{"formula": "YNiPb", "sg": "P63mc", "case": "(10-12) surface, no spin", "xc": "r²SCAN", "surface energy σ [J/m2]": 1.0}
{"formula": "Sc₃MgO", "sg": "Pm-3m", "xc": "r²SCAN", "net magnetic moment μ [μB/atom]": 0.0}
{"formula": "YTa3N6", "sg": "Pnma", "xc": "LDA", "calculated band gap [eV]": 0.8}
{"formula": "Zr4TiN5", "sg": "I4/m", "xc": "r²SCAN", "modulus of rigidity [GPa]": 157, "Young's modulus E [GPa]": 394}
{"formula": "Mg₂Zr₃O₈", "sg": "C2/m", "xc": "r²SCAN", "modulus of rigidity [GPa]": 40, "Young's modulus E [GPa]": 108}
{"formula": "GdNiGa2", "sg": "Cmcm", "xc": "r²SCAN", "maximum local moment m_max [μB]": 7.10, "volume magnetization μ_0M [T]": 1.21, "Fermi-level spin polarization magnitude [%]": 25, "min(E_non-FM) − E_FM [meV per magnetic atom]": 9}
{"formula": "Cu₃Mg₂SbO₆", "sg": "R-3c", "case": "(11-20) surface plane", "xc": "r²SCAN", "surface energy σ [J/m2]": 1.1}
{"formula": "Zn₃TeS₂", "sg": "Cmc2₁", "case": "(110) surface plane", "xc": "the study of adsorption in HSE06 (starting from r2SCAN's structures)", "hydrogen adsorption energy calculated with the HSE06 hybrid functional [eV]": 1.76}
{"formula": "Y₅Si₄", "sg": "P4₁2₁2", "case": "(001) surface plane", "xc": "r²SCAN", "surface energy σ [J/m2]": 1.2}
{"formula": "Ba₂SnTe₃", "sg": "Pnma", "xc": "r2SCAN+rVV10", "net magnetic moment μ [μB/atom]": 0.0}
{"formula": "Nb3AuZn", "sg": "P213", "xc": "r²SCAN", "D_calc [g/cm³]": 10.63, "energy above the convex hull of competing phases [meV/atom]": 50, "E_coh per atom [eV per atom]": 4.97, "DOS at the Fermi level [per eV per atom]": 0.73}
{"formula": "Y₄BiTe₃", "sg": "R-3m", "xc": "r2SCAN+rVV10", "modulus of rigidity [GPa]": 31, "Young's modulus E [GPa]": 80}
{"formula": "LaSiTe3", "sg": "P21/c", "xc": "r2SCAN+rVV10", "modulus of rigidity [GPa]": 19, "Young's modulus E [GPa]": 49}
{"formula": "Zr₄AlC₃", "sg": "P6₃/mmc", "case": "lithium at an interstitial site", "xc": "r²SCAN", "Li binding energy (one added atom) [eV]": 0.05, "intercalation voltage for one added Li atom [V]": 0.05, "effective volume of one added lithium atom [Å3]": 7.0, "change in the cell's net magnetic moment due to a single lithium interstitial [μB]": 0.00}
{"formula": "AgZn₂AlO₄", "sg": "I-42m", "xc": "r²SCAN", "shallow-donor binding energy in the hydrogenic effective-mass approximation [meV]": 55.2, "hydrogenic donor radius [Å]": 14.6, "static permittivity ε_s in the screened Coulomb potential of a point charge": 8.9}
{"formula": "Cd₂P₃Cl", "sg": "C2/c", "xc": "HSE06", "calculated direct band gap [eV]": 2.36}
{"formula": "RhAu₈", "sg": "I4/mmm", "case": "(301) surface plane", "xc": "r2SCAN+rVV10", "work function φ [eV]": 5.3}
{"formula": "PtAu", "sg": "P4/nmm", "case": "(001) surface plane, slab: large", "xc": "RPBE", "O adsorption energy (RPBE) [eV]": 2.84, "RPBE E_ad(OH) [eV]": 1.15, "RPBE ΔΔE_ads (O − OH) [eV]": 1.69}
{"formula": "Mn₄N₃", "sg": "I4/mmm", "case": "(100) surface plane", "xc": "RPBE", "H adsorption energy (RPBE) [eV]": -0.02}
{"formula": "MgHgSi2As4", "sg": "I-4", "case": "Mn on Si's site", "xc": "r2SCAN, against HSE06's band edges", "donor ionisation energy (E_C − E_D) [eV]": 1.14, "acceptor CTL w.r.t. VBM [eV]": 0.63, "energy separation between the deepest defect level and the nearest band edge [eV]": 0.63, "defect PL peak position [eV]": 0.57, "defect capture barrier E_b (classical) [eV]": 0.30}
{"formula": "MnCo₅Ga₂", "sg": "P4/mmm", "case": "(112) surface plane", "xc": "r²SCAN", "work function φ [eV]": 4.6}
{"formula": "TlAg16B15Se32", "sg": "I-4", "xc": "r²SCAN", "calculated band gap [eV]": 1.5}
{"formula": "ScPO₄ (scandium orthophosphate)", "sg": "Pnma", "xc": "r2SCAN+U", "volume [A^3/atom]": 13, "lab value": "ScPO4 (I41/amd): volume = 10.50 Å³/atom (diffraction)"}
{"formula": "Ni₅O₈", "sg": "R-3m", "xc": "r2SCAN+U+rVV10", "ΔH_f [eV per atom]": -0.9}
{"formula": "kesterite-type Cu₂HgSnSe₄", "case": "face: (0 0 1)", "xc": "r2SCAN+rVV10", "contribution of {001} to the surface area of the equilibrium crystal shape (ECS) [%]": 7}
{"formula": "La24In7O45(BO3)", "sg": "Cm", "case": "no spin", "xc": "r2SCANh", "calculated band gap [eV]": 4.0}
{"formula": "ordered Ga₀.₂Al₀.₈As", "sg": "Imm2", "xc": "HSE06", "calculated direct band gap [eV]": 2.12, "calculated fundamental gap including spin–orbit effects [eV]": 1.97}
{"formula": "Ti₄TaN₄", "sg": "I4/m", "case": "helium at an interstitial site", "xc": "r²SCAN", "remark": "in a cell of 18 atoms", "He binding energy (one added atom) [eV]": -3.80, "effective volume of one added helium atom [Å3]": 3.8}
{"formula": "Zr8N5", "sg": "C2/m", "case": "(31-1) surface", "xc": "r²SCAN", "surface energy σ [J/m2]": 2.2}
{"formula": "NbTe3", "sg": "P21/m", "xc": "vdW-DF-cx", "volume [A^3/atom]": 26}
{"formula": "ThWSn₂", "sg": "Pnma", "case": "(011) surface plane", "xc": "r2SCAN+rVV10", "surface energy σ [J/m2]": 1.1}
{"formula": "Sc2Al3", "sg": "Fdd2", "xc": "r2SCAN+rVV10", "net magnetic moment μ [μB/atom]": 0.0}